DFT results

- NaGaSTe (Cc, #9), fixed AgGaSTe cell: MACE-MPA-0+D3(BJ) (machine-learned potential) (remark: without LO-TO splitting) top zone-centre optical mode 349 cm⁻¹
- Ti3InN (Pm-3m, #221): GGA-PBEsol G_H 33.76 GPa, E_VRH 94.90 GPa, elastic constant C11 192.8 GPa, elastic constant C12 154.4 GPa, elastic constant C44 49.27 GPa, Poisson's ratio ν_H in the Hill approximation 0.405
- CaSnC4N4S4 (C2, #5), fixed CaPbC4N4S4 cell: AK13 computed VBM–CBM gap 3.45 eV
- LaNaOTe (P4/nmm, #129): r2SCAN+D3(BJ)-ATM (remark: doubtful) harmonic mean of the directional hole effective masses 0.657 mₑ
- Sn2Bi2STe4 (R3m, #160): mBEEF harmonic mean of the directional hole effective masses 0.274 mₑ
- SrSnF6 (R-3, #148): r²SCAN mean atomic volume 13.2 Å³/atom
- HfTi3Ge2 (I4mm, #107): r2SCAN+D3(BJ)-ATM density of electronic states g(E) within roughly 0.2 eV on either side of the Fermi level 0.891 states/eV per atom
- CaB2GeO6 (R-3, #148): HSE (remark: without LO-TO splitting) top zone-centre optical mode 1267 cm⁻¹
- wurtzite CdTe (P63mc), +1.5% shear strain between [11-20] and [1-100]: PET-OMat-S (machine-learned potential) (remark: without LO-TO splitting) top zone-centre optical mode 135 cm⁻¹ [measured: unstrained CdTe (F-43m): highest zone-centre phonon 141 cm⁻¹ (Raman scattering)]
- KRb3Pt2H4 (P-4m2, #115), uniaxial strain ε = -0.8% along [100]: PET-MAD-S 1.6 (machine-learned potential) mean atomic volume 25.3 Å³/atom
- SrBi2O4 (C2/m, #12), uniaxial strain ε = -2% along [001]: r2SCAN+rVV10 E_strain 0.693 meV atom⁻¹, uniaxial stress σ (positive in tension) -0.653 GPa
- CuTlSe2 (I-42d): r²SCAN Γ-point frequency of the computational cell's topmost phonon branch 191.2 cm⁻¹